First-principles data

Task: estimate the HSE06 result for NaBeAs (P6₃/mmc).
Answer: theoretical VBM–CBM gap 1.96 eV

Task: estimate the r²SCAN result for Be2NbN3 (P-3m1).
Answer: theoretical VBM–CBM gap 0.63 eV

Task: estimate the r2SCAN+rVV10 result for Na₂AgI₄ (P1̄).
Answer: theoretical VBM–CBM gap 1.45 eV

Task: estimate the HSE06 result for MgSO₄ (I4̄).
Answer: theoretical VBM–CBM gap 7.48 eV

Q: What does r²SCAN give for USiSe (I4/mmm)?
A: The theoretical VBM–CBM gap is 0.00 eV.

Q: What does r2SCANh give for Be5B12 (P1)?
A: The theoretical VBM–CBM gap is 0.74 eV.

Task: estimate the HSE06 result for K₂BaO₂ (I4̄2d).
Answer: theoretical VBM–CBM gap 2.99 eV

Task: estimate the HSE06 result for Li₂CaCO₄ (I4̄2m).
Answer: theoretical VBM–CBM gap 7.36 eV

Q: What does DD-RSH-CAM with spin-orbit coupling give for Ga₂SeS (P3̄m1)?
A: The theoretical VBM–CBM gap is 2.41 eV.

Q: What does r2SCANh give for AgF₂ (Cmce)?
A: The theoretical VBM–CBM gap is 2.05 eV.
Experimentally, AgF2 (alpha-AgF2, Pbca) has a band gap of 2.2 eV (ceramic, spectroscopic ellipsometry).

Q: What does HSE06 give for K₂O (Imma)?
A: The theoretical VBM–CBM gap is 1.14 eV.

Task: estimate the HSE06 result for Cs₃Bi₂Br₉ perovskite.
Answer: theoretical VBM–CBM gap 3.23 eV
In the lab, it shows an optical gap of 2.62 eV (powder, absorption edge).

Task: estimate the r²SCAN result for SnSe (Pmmn).
Answer: theoretical VBM–CBM gap 0.00 eV
As measured, SnSe (phase not stated) has a band gap of 0.9 eV (indirect, bulk).

Q: What does r²SCAN give for Na5BiO4 (P-1)?
A: The theoretical VBM–CBM gap is 2.63 eV.

Q: What does PBE give for Ti₃MoC₂Se₂ (P2₁/m)?
A: The theoretical VBM–CBM gap is 0.00 eV.

Task: estimate the r²SCAN result for MgIrBi (F-43m).
Answer: theoretical VBM–CBM gap 0.00 eV

Q: What does r2SCANh give for Zn₃Al₂S₆ (R3)?
A: The theoretical VBM–CBM gap is 3.82 eV.

Q: What does HSEsol give for Zr₄I₅Br₃ (Cm)?
A: The theoretical VBM–CBM gap is 0.99 eV.

Q: What does r²SCAN give for Rb₃Nb₅O₁₀ (Amm2)?
A: The theoretical VBM–CBM gap is 0.00 eV.

Q: What does r²SCAN give for rock-salt LuBi (Fm-3m)?
A: The theoretical VBM–CBM gap is 0.00 eV.
In experiments on it, the band gap is 0 eV (metallic, no gap).

Task: estimate the HSE06 result for KCuTe (P6₃/mmc).
Answer: theoretical VBM–CBM gap 1.66 eV

Task: estimate the HSE06 result for LiMg₂GaS₄ (I4̄2m).
Answer: theoretical VBM–CBM gap 4.37 eV

Q: What does r²SCAN give for Sc₂ThS₄ (P2/m)?
A: The theoretical VBM–CBM gap is 0.00 eV.

Task: estimate the r²SCAN result for URh2B2C (I4/mmm).
Answer: theoretical VBM–CBM gap 0.00 eV

Task: estimate the PBE result for AgSnSe₂ (R3̄m).
Answer: theoretical VBM–CBM gap 0.00 eV

Q: What does r²SCAN give for Fe₂Co₄AlSi (P4/mmm)?
A: The theoretical VBM–CBM gap is 0.00 eV.

Q: What does HSE06 give for Hf₁₁Ge₅O₃₂ (P4̄)?
A: The theoretical VBM–CBM gap is 6.07 eV.

Q: What does HSE06 give for half-Heusler LiZnSb?
A: The theoretical VBM–CBM gap is 1.14 eV.

Q: What does GW (G0W0@r2SCAN) give for GeBr (P-3m1) (start: r²SCAN)?
A: The theoretical VBM–CBM gap is 1.07 eV.

Task: estimate the r2SCAN+rVV10 result for KMn4BiAs2 (P4mm).
Answer: theoretical VBM–CBM gap 0.06 eV

Q: What does r²SCAN give for EuHBr (P4/nmm)?
A: The theoretical VBM–CBM gap is 0.68 eV.

Q: What does HSE06 give for LiBaSb (Pnma)?
A: The theoretical VBM–CBM gap is 1.06 eV.